Simulation summary

| compound | space group | system | method | remark | result | experiment |
|---|---|---|---|---|---|---|
| GaAl5P3As3 | Pm | neutral P interstitial, 24-atom cell | HSE06 | - | calculated widest DOS gap near the Fermi level E<sub>F</sub> 0.673 eV; calculated energy gap between occupied and unoccupied states 0.000 eV | - |
| Cd<sub>5</sub>HgSe<sub>6</sub> | Cm, No. 8 | copper atom occupying a cadmium lattice site (site 4 of 5), 1 in 15 | HSE06 | - | calculated widest DOS gap near the Fermi level E<sub>F</sub> 0.647 eV; calculated energy gap between occupied and unoccupied states 0.238 eV | - |
| In<sub>3</sub>GaAl<sub>3</sub>N<sub>7</sub> | R3m, No. 160 | - | SOGGA | - | calculated widest DOS gap near the Fermi level E<sub>F</sub> 0.462 eV; calculated energy gap between occupied and unoccupied states 0.462 eV | - |
| Fr2LuAgBr6 | I4/mmm | S substituting for Br, 1 in 18 | DD-r²SCANH | - | calculated widest DOS gap near the Fermi level E<sub>F</sub> 3.893 eV; calculated energy gap between occupied and unoccupied states 0.000 eV; M<sub>tot</sub> per cell 1 μ_B; largest atomic spin magnetic moment 0.682 μ_B | - |
| cadmium tin phosphide chalcopyrite | - | gold atom occupying a cadmium lattice site, 1 in 8 | SOGGA11 | - | calculated widest DOS gap near the Fermi level E<sub>F</sub> 0.251 eV; calculated energy gap between occupied and unoccupied states 0.000 eV | undoped CdSnP2 (chalcopyrite, I-42d): band gap 1.17 eV (298 K, direct) |
| Zr3GeO8 | I-42m | - | r2SCAN | - | calculated widest DOS gap near the Fermi level E<sub>F</sub> 4.579 eV; calculated energy gap between occupied and unoccupied states 4.579 eV | - |
| gamma-gallium(II) selenide | - | scandium atom occupying a gallium lattice site (site 2 of 2), 1 in 14 | LDA | - | calculated widest DOS gap near the Fermi level E<sub>F</sub> 0.714 eV; calculated energy gap between occupied and unoccupied states 0.714 eV | undoped GaSe (R3m): band gap 2.0 eV |
| AgAlO2 | P63/mmc | - | SCAN0 | - | calculated widest DOS gap near the Fermi level E<sub>F</sub> 3.855 eV; calculated energy gap between occupied and unoccupied states 3.855 eV | AgAlO2 (Pna21): band gap 2.95 eV (powder) |
| SnSSe | P3m1, No. 156 | - | SCAN0 | - | calculated widest DOS gap near the Fermi level E<sub>F</sub> 2.086 eV; calculated energy gap between occupied and unoccupied states 2.086 eV | SnSSe (alloy, P-3m1): band gap 1.59 eV (nanostructure, diffuse reflectance) |
| ordered InTe<sub>0.5</sub>Se<sub>0.25</sub>S<sub>0.25</sub> | R3m, No. 160 | antimony atom occupying a tellurium lattice site (site 1 of 2), 1 in 8 | HSE06+D3(BJ) | doubtful: the cell isn't fully relaxed | calculated widest DOS gap near the Fermi level E<sub>F</sub> 0.809 eV; calculated energy gap between occupied and unoccupied states 0.000 eV | - |
| Ge16SnSe15 | Cm | - | HSE06 | - | calculated widest DOS gap near the Fermi level E<sub>F</sub> 0.370 eV; calculated energy gap between occupied and unoccupied states 0.370 eV | - |
| Cd4Al6O12S | I-43m | - | AM05 | - | calculated widest DOS gap near the Fermi level E<sub>F</sub> 2.911 eV; calculated energy gap between occupied and unoccupied states 2.911 eV | - |
| ordered Mg<sub>0.75</sub>Cd<sub>0.25</sub>O | Cmmm, No. 65 | indium atom occupying a cadmium lattice site, 1 in 4 | HSE06 | doubtful: the cell isn't fully relaxed | calculated widest DOS gap near the Fermi level E<sub>F</sub> 3.552 eV; calculated energy gap between occupied and unoccupied states 0.000 eV | - |
| cubic barium tin oxide | - | cobalt atom occupying a tin lattice site, 1 in 8 | DD-r²SCANH | doubtful | calculated widest DOS gap near the Fermi level E<sub>F</sub> 2.624 eV | BaSnO3 (cubic perovskite, Pm-3m): band gap 2.99 eV (single crystal, 298 K, indirect, melt-grown, undoped, optical absorption) |
| Fr<sub>4</sub>ZnP<sub>2</sub> | R-3m, No. 166 | - | HSE06 | - | calculated widest DOS gap near the Fermi level E<sub>F</sub> 0.937 eV; calculated energy gap between occupied and unoccupied states 0.937 eV | - |
| β-InSe | P63/mmc | - | HSE06 | - | calculated widest DOS gap near the Fermi level E<sub>F</sub> 1.251 eV; calculated energy gap between occupied and unoccupied states 1.251 eV | band gap 1.27 eV (300 K, optical absorption) |